Simulation summary

With PBEsol, we obtain for NaO (P42/mmc) (remark: without LO-TO splitting) an ω_max(Γ) of 412 1/cm. When NaO (P-62m) is measured, the highest zone-centre phonon is 794 cm⁻¹ (powder, Raman).
With MACE-MPA-0 (machine-learned potential), we obtain for Co3NiGeSi3 (R3) (remark: without LO-TO splitting) an ω_max(Γ) of 386 1/cm.
Calculations on magnesite (MgCO3) (R-3c) with PET-MAD-S 1.6 (machine-learned potential) (remark: without LO-TO splitting) yield an ω_max(Γ) of 1441 1/cm. Experiment gives it a highest zone-centre phonon of 1446 cm⁻¹ (single crystal, Raman).
Calculations on Ca4BiAs (I4mm) with PET-OMAD-S (machine-learned potential) (remark: without LO-TO splitting) yield an ω_max(Γ) of 228 1/cm.
Calculations on ScZrGa2 (Pmmm) with MACE-MPA-0 (machine-learned potential) (remark: without LO-TO splitting) yield an ω_max(Γ) of 208 1/cm.
Calculations on rocksalt YTe (Fm-3m) with LDA (remark: without LO-TO splitting) yield an ω_max(Γ) of 183 1/cm.
With PET-MAD-S 1.6 (machine-learned potential), we obtain for Ga4AlAsSb4 (Cm) (remark: without LO-TO splitting) an ω_max(Γ) of 323 1/cm.
With optB88-vdW, we obtain for HfSSe (P3m1) (remark: without LO-TO splitting) an ω_max(Γ) of 293 1/cm.
With PBEsol, we obtain for Pt2ZnAg (P4/mmm) (biaxial ε∥ = -3%, (001) plane) (remark: without LO-TO splitting) an ω_max(Γ) of 210 1/cm.
With PBE, we obtain for AgS (F-43m) (fixed AgSe cell) (remark: without LO-TO splitting) an ω_max(Γ) of 128 1/cm.
With PBE, we obtain for FeRu (P4/mmm) (remark: doubtful; without LO-TO splitting) an ω_max(Γ) of 155 1/cm.
Calculations on WGe2 (I4/mmm) with PBEsol (remark: without LO-TO splitting) yield an ω_max(Γ) of 269 1/cm.
Calculations on fluorite-type CoSi2 (Fm-3m) (biaxial ε∥ = -2%, (001) plane) with RPBE (remark: without LO-TO splitting) yield an ω_max(Γ) of 352 1/cm.
Calculations on CdBe4Se5 (I-4m2) with PBE (remark: without LO-TO splitting) yield an ω_max(Γ) of 565 1/cm.
Calculations on HfZrS4 (P2/m) with PBE+D3(BJ) (remark: without LO-TO splitting) yield an ω_max(Γ) of 329 1/cm.
Calculations on Be2AlN2Cl (P-6m2) with PBE (remark: without LO-TO splitting) yield an ω_max(Γ) of 840 1/cm.
Calculations on BaPd2P2 (P4/mmm) with PBE (remark: without LO-TO splitting) yield an ω_max(Γ) of 329 1/cm.
Calculations on a nanosheet of ordered Cd0.5Zn0.5Cl2 (strained +0.5% along both in-plane axes) with PBE (remark: without LO-TO splitting) yield an ω_max(Γ) of 242 1/cm.
With MACE-MPA-0 (machine-learned potential), we obtain for LuAlHfO5 (Amm2) (remark: without LO-TO splitting) an ω_max(Γ) of 774 1/cm.
With PBE, we obtain for BaSrZr2O6 (Amm2) (Amm2 starting geometry) (remark: without LO-TO splitting) an ω_max(Γ) of 725 1/cm.
Calculations on Mg2ZnO3 (P-3m1) (-1% uniaxial strain along [0001]) with PBEsol+D3(BJ) (remark: without LO-TO splitting) yield an ω_max(Γ) of 631 1/cm.
Calculations on Sn2GeSi (P3m1) (+1.5% biaxial strain in the (0001) plane, other dimensions held) with GFN1-xTB (tight binding) (remark: without LO-TO splitting) yield an ω_max(Γ) of 339 1/cm.
Calculations on La4SbAs3 (Pm-3m) with PBE (remark: without LO-TO splitting) yield an ω_max(Γ) of 151 1/cm.
Calculations on Ru3Co5 (Pmm2) with MACE-MPA-0 (machine-learned potential) (remark: without LO-TO splitting) yield an ω_max(Γ) of 211 1/cm.